{"compound": "Ga3AlN4", "space_group": "P3m1", "system": "C substituting for N (site 1 of 4), 1 in 16", "method": "LDA", "substitutional energy [eV]": 5.0}
{"compound": "ordered Sn0.25Ge0.75", "space_group": "P-3m1, no. 164", "system": "substitutional antimony impurity at the germanium site (Sb_Ge) (site 2 of 3), 1 in 24", "method": "MACE-MPA-0 (machine-learned potential)", "substitutional energy [eV]": 0.3}
{"compound": "tetragonal SnO", "system": "2D sheet, 1 layer", "method": "optB88-vdW", "electron affinity (EA) [eV]": 2.5, "measured": "SnO (P4/nmm): electron affinity = 3.8 eV (printed film about 4 nm thick, UPS)"}
{"compound": "InGa3P3As", "space_group": "P3m1", "method": "PBE", "unit-cell parameter a [Å]": 4.003, "lattice constant c [Å]": 13.22}
{"compound": "Ge2Si", "space_group": "Pmn21, no. 31", "system": "(100) surface plane, 8.0 Å film, hydrogen-capped", "method": "TPSS", "E_vac − E_VBM [eV]": 4.6}
{"compound": "BaPd2PAs", "space_group": "P4/mmm", "system": "S substituting for P, 12.5% S", "method": "PBEsol", "remark": "doubtful", "near-Fermi-level density of states (DOS, window half-width ≈ 0.4 eV) [states/eV per atom]": 0.423}
{"compound": "rutile GeO2", "system": "neutral lithium interstitial defect (Li_i), 24-atom cell, O-rich", "method": "MACE-MPA-0+D3(BJ) (machine-learned potential)", "E_f [eV]": -0.8}
{"compound": "hcp Ag", "space_group": "P63/mmc", "system": "(0001) surface, 4.7 Å film", "method": "r²SCAN", "remark": "doubtful: the k-mesh, or the interpolation on it, may be too coarse", "workfunction [eV]": 4.6, "measured": "Ag (phase not stated): work function = 4.3 eV (average of many determinations)"}
{"compound": "Li6VCl8", "space_group": "Fm-3m, no. 225", "system": "neutral chlorine monovacancy (v_Cl) (6-fold site), 30-atom cell", "method": "LDA", "M_tot per cell [Bohr magnetons]": 7, "largest local spin magnetic moment μ_spin [Bohr magnetons]": 2.434}
{"compound": "Mg3ZnS3O", "space_group": "Amm2, no. 38", "method": "r²SCAN", "unit-cell parameter a [Å]": 3.670, "unit-cell edge length b [Å]": 8.949, "lattice constant c [Å]": 8.096}
{"compound": "AlSe", "space_group": "C2/m, no. 12", "method": "rev-vdW-DF2", "volume [Å3/atom]": 26}
{"compound": "YNiC2", "space_group": "Amm2, no. 38", "system": "(010) surface plane, 9.0 Å film", "method": "PBEsol", "surface energy γ [J/m2]": 2.4}
{"compound": "ordered BaSi0.5Ge1.5", "space_group": "Imm2, no. 44", "method": "PBEsol", "density [g/cm^3]": 5.399, "average nearest-neighbor distance ⟨d_NN⟩ [Å]": 2.743, "unit-cell parameter a [Å]": 4.635, "unit-cell edge length b [Å]": 4.767, "lattice constant c [Å]": 14.49, "average distance from Ge to its 3 nearest neighbors [Å]": 2.580}
{"compound": "TiSiO4", "space_group": "Cmmm, no. 65", "method": "r²SCAN", "unit-cell parameter a [Å]": 6.221, "unit-cell edge length b [Å]": 6.290, "lattice constant c [Å]": 2.788, "density [g/cm^3]": 4.261, "average nearest-neighbor distance ⟨d_NN⟩ [Å]": 1.821, "average distance from Si to its 6 nearest neighbors [Å]": 1.805}
{"compound": "pyrite PdSe2", "system": "(110) surface plane, 9.0 Å film", "method": "optB88-vdW", "theoretical energy gap [eV]": 0.0, "measured": "bulk PdSe2 (Pbca): band gap = 0.4 eV (powder, resistivity)"}
{"compound": "MoReS4", "space_group": "Pmma, no. 51", "system": "2D sheet, 1 layer", "method": "PBE+D3(BJ)", "average nearest-neighbor distance ⟨d_NN⟩ [Å]": 2.391, "vertical distance between the top and bottom atoms [Å]": 3.306, "unit-cell parameter a [Å]": 3.100, "unit-cell edge length b [Å]": 5.490}
{"compound": "ordered PbS0.25Se0.5Te0.25", "space_group": "Pmmm, no. 47", "method": "PET-OMat-S (machine-learned potential)", "volume [Å3/atom]": 31}
{"compound": "GaTaTe4", "space_group": "P2/m", "method": "PBE+D3(BJ)", "theoretical energy gap [eV]": 0.0}
{"compound": "tetragonal Pt2Si", "system": "(100) surface plane, 6.0 Å film", "method": "WC", "remark": "doubtful: it includes the strain energy of another functional's geometry", "surface energy γ [J/m2]": 1.9}
{"compound": "CsCl-type TaW", "method": "PBE", "E_form [eV/atom]": -0.1}
{"compound": "ZnO", "system": "film with its surfaces parallel to the (10-10) planes, about 8 Å thick, with Te for the outermost O", "method": "PBE+D4", "workfunction [eV]": 3.3}
{"compound": "TaVSb2O10", "space_group": "Cm", "method": "LDA", "remark": "doubtful: it includes the strain energy of another functional's geometry", "E_form [eV/atom]": -2.2}
{"compound": "SnPbGeSi3N8", "space_group": "Pm, no. 6", "method": "PBE", "remark": "doubtful", "harmonic average of the effective mass of holes over crystal directions [m_e]": 1.723}
{"compound": "Pt3PdGe2Si2", "space_group": "Pm, no. 6", "system": "neutral germanium monovacancy (V_Ge) (next to 1 Pd, 5 Pt and 2 Si), 32-atom cell, from the pure elements", "method": "PBEsol", "E_f [eV]": 1.1}